DFT results

crystal & symmetry & case & method & remark & result & lab value \\
\hline
Co$_{5}$MoWNb & No. 38 & - & DFT (r2SCAN) & - & net magnetic moment μ 0.5 μB per atom & - \\
MgAg2GeSe4 & Fmm2 & - & MS1 & - & threshold energy for strong absorption (10 per micrometer) 1.883 eV; reflectivity at 589 nm 24.38 %; 589 nm refractive index 2.838; optical extinction coefficient at a wavelength of 589 nm 0.531; 193 nm refractive index 2.127; optical extinction coefficient at a wavelength of 193 nm 1.781 & - \\
Ni$_{2}$ZrBaSb$_{2}$ & No. 160 & - & revTPSS & doubtful: it includes the strain energy of another functional's geometry & formation enthalpy -0.7 eV per atom & - \\
CrRh3 & Pm-3m & +3.6% uniaxial strain along [111], other dimensions held & MN15-L & doubtful & net magnetic moment μ 0.5 μB per atom & - \\
NiCu6 & R-3 & - & DFT (r2SCAN) & - & compression modulus 173 GPa & - \\
RhW$_{2}$Ti$_{3}$ & No. 139 & I4/mmm ordering, 56% unlike pairs & DFT (PBEsol) & - & formation enthalpy -0.3 eV per atom & - \\
vanadium disilicide & No. 139 & at the lattice parameters of VGe$_{2}$ & hybrid DFT (HSE06) & - & C$_{13}$ 32.22 GPa; C$_{33}$ 230.9 GPa; C$_{44}$ 148.5 GPa; Voigt-Reuss-Hill Poisson ratio ν$_{VRH}$ 0.124; longitudinal wave velocity of the polycrystalline aggregate 7.476 km/s; transverse wave speed c$_{T}$ in a polycrystalline solid 4.899 km/s & unstrained VSi2 (P6222): Poisson's ratio = 0.158 (single crystal, Hill average of measured single-crystal elastic constants); unstrained VSi2 (P6422): longitudinal speed of sound = 8.76 km/s (by ultrasonic measurement), transverse speed of sound = 5.54 km/s (by ultrasonic measurement) \\
CrB3 & R-3m & - & DFT-LDA & - & DOS within ~0.2 eV of E$_{F}$ 0.368 states/eV per atom & - \\
HgTl2PbBr4 & C2/m & -1.5% biaxial strain in the (100) plane, other dimensions held & MVS & - & calculated direct gap E$_{g}$,dir 2.316 eV & - \\
ScCd$_{2}$LiTe$_{4}$ & No. 121 & - & PET-OMAD-S (machine-learned potential) & - & volume per atom 33 Å3/atom & - \\
CoMoTa & No. 156 & - & DFT (r2SCAN) & - & volume per atom 15 Å3/atom & - \\
VMo6Cr & Cmmm & - & DFT (r2SCAN) & - & lattice constant a 6.206 angstrom; lattice parameter b 8.739 angstrom; c 4.378 angstrom; density ρ 9.491 g/cm3; mean nearest-neighbour distance 2.678 angstrom & - \\
Pd$_{5}$Pt$_{2}$Co & No. 139 & AFM, alternating (110) planes & DFT (r2SCAN) & doubtful: the cells may be in different spin or electronic states, so their differences needn't come from the stated change & density ρ 13.93 g/cm3; mean nearest-neighbour distance 2.706 angstrom & - \\
CsMg2Ca2As3 & Pmmm & - & hybrid DFT (HSE06) & doubtful: it includes the strain energy of another functional's geometry & formation enthalpy -0.9 eV per atom & - \\
lanthanum bismuthide & No. 123 & under 1.5 GPa & PET-OMAD-S (machine-learned potential) & - & volume per atom 31 Å3/atom & - \\
Au$_{4}$CaP$_{2}$ & No. 65 & - & DFT (PBEsol) & - & volume per atom 18 Å3/atom & - \\